Task: estimate the HSE06 result for ordered Si0.5Ge0.5 (space group P-6m2).
Answer: calculated smallest direct gap 1.014 eV

Task: estimate the PBE result for ordered Sn0.125Si0.875C (space group Pm) (+4.5% shear deformation between [010] and [001]).
Answer: mean electron mass 0.36 electron masses

Task: estimate the r²SCAN result for Mg3La3TlGa2 (space group P-6) (remark: doubtful: it includes the strain energy of another functional's geometry).
Answer: energy of formation -0.52 eV per atom

Q: What does PBEsol give for ordered NiGe0.125Si0.875 (space group Pm)?
A: The density of states within about 0.4 eV of the Fermi level is 0.273 states/eV per atom.

Task: estimate the PBE result for W3Mo2 (space group Fmmm) (+1% biaxial strain in the (001) plane).
Answer: density of states within about 0.2 eV of the Fermi level 0.515 states/eV per atom, energy relative to the unstrained cell 4.946 meV/atom and mean in-plane stress, positive in tension 4.766 GPa

Task: estimate the r²SCAN result for VCuO4 (space group Imma) (uniaxial strain ε = +2% along [001]).
Answer: longest distance from V to its first shell of neighbours 1.672 Å and mean transverse strain -0.087 %

Task: estimate the PBEsol result for TaFeGe (space group P-62m).
Answer: net moment 0.02 μB per atom

Task: estimate the PBE result for Mg2SnSiO6 (space group R3) (on the lattice of Mg2GeSiO6).
Answer: mean distance to the nearest neighbour 1.858 Å and mean distance from the Sn site to its 6 nearest neighbours 2.051 Å

Task: estimate the Stillinger-Weber (force field) result for 15R-ZnS (space group R3m) (relaxed from R3m polymorph 2).
Answer: energy relative to the R3m (form 1) structure 0.00 meV/atom

Task: estimate the PBE result for TmVO4 (space group I41/amd) (uniaxial strain ε = +2% along [110]).
Answer: volume 13.5 Å³ per atom
Measurements on unstrained TmVO4 (I41/amd) find a volume of 12.66 Å³/atom (diffraction).

Task: estimate the SevenNet-0 (machine-learned potential) result for ordered NbAs0.75P0.25 (space group P1) (P1 ordering, 50% unlike pairs).
Answer: volume 17.6 Å³ per atom

Q: What does PBEsol give for HfZr2NbO8 (space group R-3m) (at a pressure of 7.5 GPa)?
A: The volume is 10.3 Å³ per atom.

Q: What does PBE+D3(BJ) give for Sb2SSeTe (space group R3m) (biaxially strained by -2.25% in the (0001) plane, cell otherwise fixed) (remark: without LO-TO splitting)?
A: The top optical phonon is 219 cm⁻¹.

Q: What does GW (G0W0@PBEsol) give for Sc2InN3 (space group P-3m1)?
A: The calculated band gap is 2.08 eV.

Q: What does LDA (VWN) give for CoPtCu2 (space group Cmmm) (in the CoNiCu2 lattice)?
A: The net moment is 0.43 μB per atom.

Task: estimate the PET-MAD-S 1.6 (machine-learned potential) result for K4LiGaF8 (space group C2/m) (remark: without LO-TO splitting).
Answer: top optical phonon 553 cm⁻¹

Task: estimate the r²SCAN result for TiMoIr3Co3 (space group Pm).
Answer: calculated band gap 0.00 eV

Task: estimate the PBEsol result for NaLiNb2O6 (space group R3) (biaxially strained by +1.5% in the (11-20) plane, cell otherwise fixed) (remark: doubtful).
Answer: hole mass (harmonic mean over directions) 2.945 m_e

Q: What does PBE give for SrAg2 (space group Imma) (biaxial ε∥ = +2%, (001) plane)?
A: The lattice constant a is 4.945 Å, the lattice constant b is 7.926 Å, the lattice constant c is 8.237 Å, the density is 6.241 g/cm³, the mean distance to the nearest neighbour is 3.020 Å and the shortest distance from Sr to its first shell of neighbours is 3.380 Å.
As measured, SrAg2 (Imma) has a = 4.817, b = 7.71, c = 8.263 Å (diffraction, on the paper's own axes).

Task: estimate the LDA result for CuAu-type In0.5Ga0.5As (biaxial ε∥ = -0.8%, (001) plane).
Answer: lowest optical phonon at the zone centre (negative if imaginary) 55.33 cm⁻¹

Task: estimate the r²SCAN result for KLaTi2O6 (space group P4/mmm).
Answer: energy of formation -3.40 eV per atom

Task: estimate the PBE result for Cr3Te (space group Fm-3m) (remark: doubtful).
Answer: net moment 0.00 μB per atom

Task: estimate the WC result for PdCrO2 (space group C2/m) (+3% uniaxial strain along [010]).
Answer: density of states within about 0.4 eV of the Fermi level 0.270 states/eV per atom and largest spin moment on one atom 2.271 μB
In the lab, PdCrO2 (R-3m) shows an ordered moment of 2.2 μB (for Cr, at 2 K, by neutron diffraction, on a single crystal).

Q: What does PBEsol give for a freestanding sheet of AsCl3?
A: The mean electron mass is 0.65 electron masses.